Calculated properties

formula & space group & system & theory & result & measured \\
\hline
(001)-oriented tetragonal Ta₅Mo₄Fe surface & P4/mmm, No. 123 & - & r²SCAN & adsorption energy of H by r2SCAN -0.63 eV; adsorption energy of N by r2SCAN -2.85 eV; adsorption energy of H less that of N by r2SCAN 2.22 eV & - \\
Sr8Al7 & P213 & interstitial Si & r²SCAN & binding energy of one added Si atom 0.17 eV; volume that one added Si atom takes up 1.5 Å³; change of the cell's net moment with one Si atom added -1.25 μB & - \\
MgHg4S5 & I-4m2 & interstitial Zn & the study of a defect (r²SCAN+rVV10, against HSE06's band edges) & defect's formation energy in mid-gap, under the growth that favours it 0.42 eV; interstitial's formation energy in mid-gap, from its element -1.04 eV & - \\
orthorhombic ErCuS₂ & Pnma, No. 62 & - & r²SCAN+rVV10 & volume 19.9 Å³/atom & volume = 20.58 Å³/atom (diffraction) \\
rhombohedral Bi₆WO₁₂ & R3̄, No. 148 & - & r²SCAN+rVV10 & volume 15.2 Å³/atom & - \\
rhombohedral LuNbC₂ & R3̄m, No. 166 & - & r²SCAN & bulk modulus 222 GPa & - \\
monoclinic calcium amide & P2₁/c, No. 14 & - & HSE06 & calculated least direct gap 4.42 eV & - \\
rhombohedral Sc₈N₅ & R3̄m, No. 166 & - & r²SCAN & magnetic moment 0.00 μB/atom & - \\
tetragonal Hf₃TiO₈ & I4̄2m, No. 121 & - & r²SCAN & density 9.04 g/cm³; energy above competing phases 35 meV/atom; cohesive energy 7.52 eV/atom & - \\
Ag2Mo2O7 & P-1 & - & r²SCAN & formation energy -1.60 eV/atom & - \\
Gd3CuO6 & P-1 & - & r²SCAN+U+rVV10 & density 7.94 g/cm³; energy above competing phases 23 meV/atom & - \\
(011)-oriented orthorhombic ScFeAl surface & Amm2, No. 38 & - & r²SCAN & adsorption energy of whole CH4 in r2SCAN -0.19 eV & - \\
Ti5In2Al & I4/mmm & - & r²SCAN+rVV10 & shear modulus 54 GPa; Young's modulus 139 GPa & - \\
(001)-oriented tetragonal La₄SbTe₇ surface & P4̄m2, No. 115 & - & RPBE & adsorption energy of H by RPBE 0.91 eV & - \\
triclinic Sn₇MoO₁₆ & P1̄, No. 2 & - & r²SCANh & volume 10.9 Å³/atom & - \\
ScIn31O48 & R3 & - & r²SCANh & formation energy -1.89 eV/atom & - \\